Compound, Symmetry, System, Functional, Remark, Mean atomic volume [Å³/atom], expt.
CoAg2Cu, "R3m, #160", [0001] axis strained uniaxially by -3%, PET-OMat-S (machine-learned potential), -, 14.5, -
hcp metallic silver, "P6_3/mmc, #194", -, LDA, -, 16.1, volume = 17.81 Å³/atom (diffraction)
palmierite-type Ba3Nb2O8, -, [1-100] axis strained uniaxially by +3%, PBE, -, 18.2, unstrained Ba3Nb2O8 (R-3m): volume = 17.29 Å³/atom (diffraction)
GaAl2B3N6, Amm2, -, PET-OMAD-S+D3(BJ) (machine-learned potential), -, 10.9, -
BaScGeH, "P-6m2, #187", -, r2SCAN, -, 23.0, -
Rb2GeS3, "C2/m, #12", -0.5% isotropic strain within the (100) plane, MACE-MPA-0+D3(BJ) (machine-learned potential), -, 30.2, "unstrained Rb2GeS3 (C2/m): volume = 30.40 Å³/atom (296 K, diffraction)"
ordered GaSe0.75S0.25, "P3m1, #156", -, PBEsol+D3, -, 23.0, -
Cd3Se2Te, "P3m1, #156", +2% isotropic strain within the (0001) plane, PBEsol+D3(BJ), -, 29.5, -
Fe, Fm-3m, -, LDA, doubtful, 9.7, volume = 11.58 Å³/atom (diffraction)
2H-tungsten(IV) selenide, "P6_3/mmc, #194", [0001] axis strained uniaxially by -3%, LDA, -, 19.0, unstrained WSe2 (P63/mmc): volume = 20.15 Å³/atom (diffraction)
NaO3Cl, "P2_1/m, #11", -, PBEsol, -, 13.9, NaO3Cl (P21/c): volume = 14.67 Å³/atom (diffraction)
VWSi4, "C2/m, #12", [010] axis strained uniaxially by +2%, r2SCAN, -, 13.1, -
VPtNi, "Imm2, #44", [100] axis strained uniaxially by -1%, PBEsol, -, 12.6, -
SrAl2PbO6, "P4/mmm, #123", P = 4 GPa, PW91, -, 10.9, -
ordered Sn0.25Si0.25Ge0.5, "P3m1, #156", P = 6 GPa, LDA, -, 22.0, -
C14 Laves phase TiFe2, P63/mmc, -, SevenNet-l3i5 (machine-learned potential), -, 12.5, volume = 12.89 Å³/atom (diffraction)
LiMn2Se4, Fd-3m, -, SevenNet-0 (machine-learned potential), -, 21.5, -
Co2Ag2Al3, "Cm, #8", [001] axis strained uniaxially by +2%, PBE, -, 14.8, -
Fe2Ni, "I4/mmm, #139", -, PBEsol, -, 10.9, -
α-hafnium nitride bromide, -, P = 2 GPa, PBE+D3(BJ), -, 19.9, HfNBr (Pmmn) at ambient pressure: volume = 21.12 Å³/atom (diffraction)
PtPd2NiSi4, "Pm, #6", -1% isotropic strain within the (001) plane, PBE, -, 14.4, -
FeNi5, "P-3m1, #164", [0001] axis strained uniaxially by -1.2%, PBE, -, 10.9, -
ordered Sn0.2Si0.8C, "P3m1, #156", [0001] axis strained uniaxially by +1%, PBEsol, -, 11.5, -
TaNb2P3, "Cc, #9", -, PBEsol, -, 15.5, -
Re3S4Cl, P-1, +3% biaxial strain in the (001) plane, PBE+D3(BJ), -, 20.8, -
lead ferrotantalate (Pb2FeTaO6), "Pmm2, #25", +2% isotropic strain within the (010) plane, PET-OMat-S (machine-learned potential), not the ground state, 13.7, -
anatase HfO2, I41/amd, -, PBEsol, -, 14.0, HfO2 (P21/c): volume = 11.53 Å³/atom (diffraction)
TiMo6, "Fmmm, #69", -0.8% isotropic strain within the (010) plane, PBEsol, -, 15.2, -
Na2TaNbO6, "R-3, #148", -, PBE, -, 12.1, -
ordered In0.5Ga0.5Sb, "P3m1, #156", -, PET-OMAD-S (machine-learned potential), -, 31.5, -
hafnium(IV) silicate (HfSiO4), "I4_1md, #109", -, LDA, -, 9.9, HfSiO4 (I41/amd): volume = 10.73 Å³/atom (diffraction)
β-trisilicon tetranitride, -, -, SCAN, -, 10.3, "volume = 10.40 Å³/atom (295 K, diffraction)"